Simulation summary

At the r²SCAN level, cubic BaFeO3 (space group Pm-3m) (+2.4% biaxial strain in the (111) plane) shows a magnetization M of 0.80 Bohr magnetons per atom. In experiments on unstrained BaFeO3 (cubic perovskite, Pm-3m), the saturation moment per atom is 0.7 μB (powder, in a saturating field, magnetisation).
According to PET-MAD-S 1.6+D3(BJ) (machine-learned potential), orthorhombic Al<sub>2</sub>GaN<sub>3</sub> (space group Imm2, orthorhombic) (+1% biaxial strain in the (001) plane) has a strain energy E<sub>s</sub> of 1.893 meV atom⁻¹ and an average in-plane normal stress (+ tensile, − compressive) of 2.800 GPa.
According to r2SCAN+SOC, hexagonal SnTi<sub>2</sub> (space group P6<sub>3</sub>/mmc, hexagonal) (-1.5% biaxial strain in the (0001) plane) has an atomic volume of 17.7 A^3/atom. Experimentally, unstrained SnTi2 (P63/mmc) has a volume of 17.81 Å³/atom (diffraction).
According to HSE, trigonal MoHf<sub>3</sub>Se<sub>5</sub>Te<sub>3</sub> (space group P3m1, trigonal) (remark: doubtful: it includes the strain energy of another functional's geometry) has a formation energy from the elements of -1.02 eV per atom.
According to r²SCAN, BaPbWO6 (space group P312) (at 6 GPa) has a ΔV/V of -7.405 %.
At the HSE level, trigonal MgAs<sub>2</sub>O<sub>6</sub> (space group P-31m, trigonal) shows a calculated bandgap energy of 5.46 eV.
At the HSE level, cubic Na<sub>3</sub>SbS<sub>4</sub> (space group P-43m, cubic) shows a calculated E<sub>g</sub> (direct) of 2.881 eV, a directionally averaged hole effective mass (harmonic mean) of 2.557 m_e, a Hill-averaged shear modulus G<sub>H</sub> of 7.58 GPa, an E<sub>Hill</sub> of 20.58 GPa, a single-crystal elastic constant C11 of 32.11 GPa and a single-crystal elastic constant C12 of 19.98 GPa.
According to HSE, AgCuHgSnS4 (space group I-4) (+0.5% biaxial strain in the (100) plane) has a calculated bandgap energy of 0.82 eV.
At the r²SCAN level, cubic RuYNaH<sub>6</sub> (space group F-43m, cubic) (-0.8% biaxial strain in the (111) plane) (remark: without LO-TO splitting) shows a highest phonon wavenumber at q = 0 (without LO–TO splitting) of 1897 cm^-1.
At the GGA-PBEsol level, CsIrSe2 (space group R3m) (remark: without LO-TO splitting) shows a highest phonon wavenumber at q = 0 (without LO–TO splitting) of 218 cm^-1.
At the GGA-PBEsol level, KZrO3 (space group C2/m) (remark: doubtful: two programs disagree under PBEsol) shows a formation energy from the elements of -2.57 eV per atom.
At the HSE level, rhombohedral AlGa<sub>3</sub>PAs<sub>3</sub> (space group R3m, rhombohedral) (+1.2% biaxial strain in the (11-20) plane) shows a lowest zone-centre optic mode frequency (negative when imaginary) of 54.46 cm^-1.
At the r²SCAN level, tetragonal AgY<sub>2</sub>O<sub>2</sub> (space group I4/mmm, tetragonal) shows a ρ<sub>calc</sub> of 5.793 g/cm3, an avg. NN distance r<sub>NN</sub> of 2.456 Å, a unit-cell edge length a of 3.907 Å, a lattice parameter c of 11.93 Å and an Ag-site bond length averaged over the 22 nearest neighbours of 3.596 Å.
At the SCAN+rVV10 level, AgInI4 (space group I-4) shows a formation energy from the elements of -0.71 eV per atom.
At the PET-OMat-S (machine-learned potential) level, cubic AgAuCaSr (space group F-43m, cubic) (remark: without LO-TO splitting) shows a highest phonon wavenumber at q = 0 (without LO–TO splitting) of 159 cm^-1.
According to PET-OMat-S (machine-learned potential), Hf3Zn2In (space group P4/mmm) has a B<sub>0</sub> of 102 GPa.